Hf<sub>2</sub>Zr<sub>5</sub>CN<sub>6</sub> (space group Cm), +2.4% (001) biaxial strain; PET-OMat-S (machine-learned potential); volume: 12.5 Å³/atom
manganese diboride (space group P6/mmm), -3% (0001) biaxial strain; AM05; volume: 7.1 Å³/atom; vs measured: unstrained MnB2 (P6/mmm): volume = 7.92 Å³/atom (diffraction)
SnGe<sub>2</sub>Si (space group Cm); GFN1-xTB (tight binding); volume: 25.5 Å³/atom
PbBi (space group P4/mmm), -2% (110) biaxial strain; PET-OMAD-S (machine-learned potential); volume: 30.0 Å³/atom
Sr<sub>2</sub>CrO<sub>4</sub> (space group Fmmm); DFT (r2SCAN) (remark: not the ground state); volume: 13.0 Å³/atom; vs measured: Sr2CrO4 (Pna21): volume = 14.80 Å³/atom (diffraction)
TaWMo<sub>2</sub>Si<sub>8</sub> (space group Cmm2), P = 3 GPa; r2SCAN+rVV10; volume: 13.4 Å³/atom
CdS (space group P-6m2); PBE+D3(BJ); volume: 20.5 Å³/atom; vs measured: CdS (F-43m): volume = 24.81 Å³/atom (diffraction)
alpha-tungsten; DFT (r2SCAN); volume: 15.7 Å³/atom; vs measured: volume = 15.85 Å³/atom (diffraction)
Ti2SiGe (space group Pmmm); DFT (PBE); volume: 15.4 Å³/atom
cubic strontium stannate; DFT (PBE); volume: 13.8 Å³/atom; vs measured: SrSnO3 (Pnma): volume = 13.07 Å³/atom (diffraction)
zirconium trisulfide (space group P2<sub>1</sub>/m); DFT-LDA; volume: 19.5 Å³/atom
Ag<sub>2</sub>Ni<sub>3</sub>Sn<sub>2</sub> (space group Cm), -1.5% (010) biaxial strain; MACE-MPA-0 (machine-learned potential); volume: 17.0 Å³/atom
6H-zinc(II) selenide, -1.5% [1-100] uniaxial strain; DFT (PBEsol); volume: 22.2 Å³/atom; vs measured: unstrained ZnSe (F-43m): volume = 22.76 Å³/atom (diffraction)
Zr<sub>3</sub>GeO<sub>8</sub> (space group Pmmm); DFT (PBEsol); volume: 12.0 Å³/atom; vs measured: Zr3GeO8 (I-42m): volume = 10.91 Å³/atom (diffraction)
KLiTa2O6 (space group R32); DFT (PBE); volume: 12.4 Å³/atom
SbB7N8 (space group Cm), +1.5% uniaxial strain along [010]; GFN1-xTB (tight binding); volume: 11.1 Å³/atom
Ba<sub>2</sub>ZrTiO<sub>6</sub> (space group P4/mmm), +1% (100) biaxial strain; DFT (PBE); volume: 14.3 Å³/atom
Al<sub>7</sub>P<sub>2</sub>As<sub>5</sub> (space group R3m); DFT (PBE); volume: 22.7 Å³/atom
ScAuGa (space group P6<sub>3</sub>mc); DFT (PBE); volume: 18.6 Å³/atom
AuNiSnBi (space group P3m1); DFT (PBEsol); volume: 20.6 Å³/atom
Ba<sub>3</sub>In<sub>2</sub>O<sub>5</sub>F<sub>2</sub> (space group I4/mmm); DFT (PBEsol); volume: 16.5 Å³/atom
CuZr (space group Pm-3m), +2% (111) biaxial strain; DFT (PBE); volume: 17.9 Å³/atom
Cu<sub>2</sub>SiP<sub>2</sub> (space group Pmmm), P = 10 GPa; DFT (r2SCAN); volume: 13.9 Å³/atom
Fe4CoNi3 (space group I4/mmm), +1.5% uniaxial strain along [001]; MEAM (force field); volume: 11.5 Å³/atom